## NaCsTa2S4 in P-3m1
PET-MAD-S 1.6 (machine-learned potential) results
volume: 20 Å³/atom

## Ta₃Mo₂ in I4/mmm, No. 139
HSE06 results
remark: without LO-TO splitting
highest zone-center phonon frequency: 236 cm-1

## NiCuTe in F4̄3m, No. 216, -3% biaxial strain in the (001) plane
HSE06 results
calculated band gap: 0.0 eV

## CaRhNiSn2 in I-4m2
HSE06 results
lowest optical phonon at the zone centre (negative if imaginary): 60.31 cm⁻¹

## Rb₂SeBr₄ in I4/mmm, No. 139, +2% biaxial strain in the (110) plane
GW (G0W0 from PBE) results
calculated smallest direct gap: 3.922 eV

## SbSF in Pnma, No. 62
HSE06+D3(BJ) results
calculated band gap: 2.1 eV

## YSc2InN in P4/mmm, +0.75% uniaxial strain along [110]
r²SCAN results
calculated band gap: 0.0 eV

## Pt2Se3Te in P3m1, -1% uniaxial strain along [1-100]
r2SCAN+D3(BJ) results
density of states within about 0.2 eV of the Fermi level: 0.248 states/eV per atom
energy relative to the unstrained cell: 0.796 meV/atom
uniaxial stress, positive in tension: -1.168 GPa

## MgPb₃Sn₂Se₆ in P3m1, No. 156
PBEsol results
formation energy: -0.6 eV/atom

## MgAuCu₂ in I4/mmm, No. 139
r²SCAN results
resistivity times mean free path, ρλ (in the basal plane): 9.070 10⁻¹⁶ Ω m²
resistivity times mean free path, ρλ (along c): 7.132 10⁻¹⁶ Ω m²

## AlCrO2Cl2 in Pmm2
rVV10 results
remark: doubtful
hole mass (harmonic mean over directions): 1.109 m_e

## La₂OTe₂ in Ibam, No. 72
r²SCAN results
calculated band gap: 0.6 eV

## AgRhF4 in Cmmm
SevenNet-l3i5+D3(BJ) (machine-learned potential) results
formation energy: -1.3 eV/atom

## Ba₂NbO₄ in I4/mmm, No. 139
r²SCAN results
density of states within about 0.2 eV of the Fermi level: 0.414 states/eV per atom

## ReMoS₃Te in P3m1, No. 156
rVV10 results
lowest optical phonon at the zone centre (negative if imaginary): 23.09 cm⁻¹

## BaCu₂HfS₄ in I222, No. 23, -1.2% uniaxial strain along [100]
r²SCAN results
static dielectric constant: 13

## Ba₂Pt in R3̄m, No. 166
PBEsol results
phonon-limited resistivity at 300 K: 23 μΩ cm

## RbNaZnS₂ in C2/c, No. 15, +1.8% shear strain between [010] and [100]
PBEsol results
lowest optical phonon at the zone centre (negative if imaginary): 41.85 cm⁻¹
mean electronic relative permittivity: 4.116
long-wavelength refractive index (mean over directions): 2.029

## Na₂Ni₃Se₄ in Fmmm, No. 69
WC results
remark: doubtful: it includes the strain energy of another functional's geometry
formation energy: -0.5 eV/atom

## rock-salt cesium fluoride in Fm3̄m, No. 225, +2.25% biaxial strain in the (001) plane
r²SCAN results
volume: 28 Å³/atom
experimental value: unstrained CsF (Fm-3m): volume = 27.11 Å³/atom (diffraction)

## BaAl₂Se₂Te₂ in Cccm, No. 66
r²SCAN results
longest distance from Ba to its first shell of neighbours: 3.572 Å

## ZrSnO4 in Cmmm
EV93 results
mean electronic relative permittivity: 4.454
long-wavelength refractive index (mean over directions): 2.111

## Ga₅P₄Bi in R3m, No. 160
r2SCAN+SOC results
calculated band gap: 0.0 eV

## praseodymium aluminate (PrAlO₃) in R3̄c, No. 167
PBEsol results
formation energy: -3.4 eV/atom